| formula | symmetry | system | functional | remark | result | experimental value |
|---|---|---|---|---|---|---|
| C15 ScAl2 | #227 | (001)-plane biaxial strain: +1.5% | WC | - | lowest ω_opt(Γ) (< 0 if imaginary) 146.5 cm-1 | - |
| HfSi5N8 | #166 | cell parameters taken from GeSi5N8 | r2SCAN | - | calculated Eg 2.34 eV | - |
| CdHgTe2 | P3m1 | - | PET-OMAD-S (machine-learned potential) | - | lowest ω_opt(Γ) (< 0 if imaginary) 19.25 cm-1 | - |
| antimony tritelluride | #62 | -1.2% strain applied along the [001] axis | HSE06@PBE | - | calculated Eg 0.62 eV | Sb2Te3 (phase not stated): band gap 0.3 eV (approximate value, p-type) |
| NbCrB7C | #6 | - | LDA | - | DOS within ~0.2 eV of EF 0.135 states/eV per atom | - |
| A-site-ordered spinel CuGaCr4S8 | - | -2% strain applied along the [111] axis | PBE | - | largest on-site spin moment 2.657 μB; energy difference ΔE with respect to the unstrained lattice 2.822 meV per atom | unstrained CuGaCr4S8 (F-43m): ordered moment 2.47 μB (for Cr, 2 K, powder neutron diffraction) |
| As2S3 | - | sheet, -1% uniaxial strain in its plane, at right angles to a shortest lattice vector | PBE+D4 | - | ionisation energy 5.72 eV | - |
| CdZnS2 | #160 | (0001) plane strained biaxially by -3%, remaining dimensions unchanged | optB88-vdW | - | energy difference ΔE with respect to the unstrained lattice 18.02 meV per atom; mean biaxial stress (tension positive) -4.574 GPa | - |
| Rh2Co4Ni | Imm2 | - | optB86b-vdW | - | DOS within ~0.2 eV of EF 1.384 states/eV per atom; spin polarisation near the Fermi level -31.93 %; largest on-site spin moment 1.744 μB | - |
| MoNbSi2 | #166 | - | PET-OMat-S (machine-learned potential) | without LO-TO splitting | highest optical phonon frequency at Γ 351 cm-1 | - |
| HgZnTe2 | #115 | -4.5% strain applied along the [001] axis | PBE | - | volume per atom 32.4 Å³ per atom | - |
| TaNbC2 | #123 | (110)-plane biaxial strain: +0.75% | PBE | - | DOS within ~0.2 eV of EF 0.332 states/eV per atom; average band velocity magnitude at EF 8.678 10⁵ m/s | - |
| CuV3O7 | #148 | - | r2SCAN | - | largest on-site spin moment 0.860 μB | - |
| Sn5Ge4Si | #160 | - | PBEsol | - | a 4.302 Å; lattice constant c 53.05 Å; ρ 5.344 g/cc; average nearest-neighbor distance 2.582 Å | - |
| L21 VFe2Al | - | -4.5% strain applied along the [001] axis | LDA | - | energy difference ΔE with respect to the unstrained lattice 31.66 meV per atom; uniaxial stress σ (positive in tension) -20.79 GPa | - |
| CoZn | P-6m2 | +2.25% biaxial strain in the (0001) plane | PBEsol | doubtful | energy difference ΔE with respect to the unstrained lattice 10.12 meV per atom | - |